First-principles data

α-cristobalite SiO2 [#92] (+1% biaxial strain in (001), no Poisson relaxation) was studied in GW (G0W0@HSE06), where its calculated VBM–CBM gap equals 9.10 eV. In experiments on unstrained SiO2 (P3221), the optical gap is 9.65 eV (low-loss EELS onset).
AgCuAl [#187] was studied in r2SCAN-L, where its average volume per atom equals 14.8 Å³ per atom.
HfSi [Fm-3m] was studied in r2SCAN meta-GGA, where its polycrystalline longitudinal sound velocity equals 4.640 km/s, its transverse wave speed c_T in a polycrystalline solid equals 2.403 km/s and its elastic-constant Debye temperature T_D equals 299.9 K.
Sb2AsSe [#12] was studied in HSE06 hybrid DFT (remark: doubtful: the cells may differ in a second way, such as a distortion that only some of them made, so their differences needn't come from the stated change), where its electronic DOS in a window of about ±0.4 eV centered on the Fermi energy equals 0.436 states/eV per atom.
Within HSE06 hybrid DFT, Cu3AuAl4 [#123] is found to have a calculated VBM–CBM gap of 0.00 eV.
YRh2NiB [P4/mmm] (+2% uniaxial strain along [100]) was studied in DFT (PBEsol), where its electronic DOS in a window of about ±0.2 eV centered on the Fermi energy equals 0.064 states/eV per atom, its strain energy per atom equals 4.914 meV per atom and its axial stress under uniaxial loading (tensile positive) equals 5.679 GPa.
Li7TaO6 [R3] (-2.25% biaxial strain in the (11-20) plane, other dimensions held) was studied in DFT (PBEsol), where its lowest zone-centre optic mode frequency (negative when imaginary) equals 185.4 cm⁻¹, its average electronic part of the relative permittivity equals 3.496 and its zero-frequency electronic refractive index (directional average) equals 1.870.
Within PET-MAD-S 1.6 (machine-learned potential), AlGeP [#156] is found to have a lowest zone-centre optic mode frequency (negative when imaginary) of 72.56 cm⁻¹.
Within evGW@r2SCAN, ordered Sn0.5Si0.5O2 [#65] (P = 10 GPa) is found to have a calculated minimum direct band gap of 5.967 eV.
Within DFT-LDA, CsAcO2 [P63/mmc] is found to have a lowest zone-centre optic mode frequency (negative when imaginary) of 26.03 cm⁻¹, an average electronic part of the relative permittivity of 4.140, a zero-frequency electronic refractive index (directional average) of 2.035 and a refractive index difference n_e − n_o of -0.064.
Within SCAN, SrYNO [#123] is found to have a formation energy from the elements of -2.39 eV/atom.
WC-type ZrS [#187] (-1% (10-10) biaxial strain) was studied in PET-OMAD-S (machine-learned potential) (remark: without LO-TO splitting), where its highest-frequency Γ mode without LO–TO splitting equals 338 cm⁻¹.
Within r2SCAN meta-GGA, CdTe5 [P2/m] is found to have an average volume per atom of 32.0 Å³ per atom.
Within PET-OMat-S (machine-learned potential), LiGeNO [R3m] is found to have an average volume per atom of 11.0 Å³ per atom.
Y5Te [P4/mmm] was studied in PET-OMat-S (machine-learned potential), where its formation energy from the elements equals -0.37 eV/atom.
NaZr2BiTe2 [#166] (P = 3 GPa) was studied in r2SCAN meta-GGA, where its calculated VBM–CBM gap equals 0.00 eV.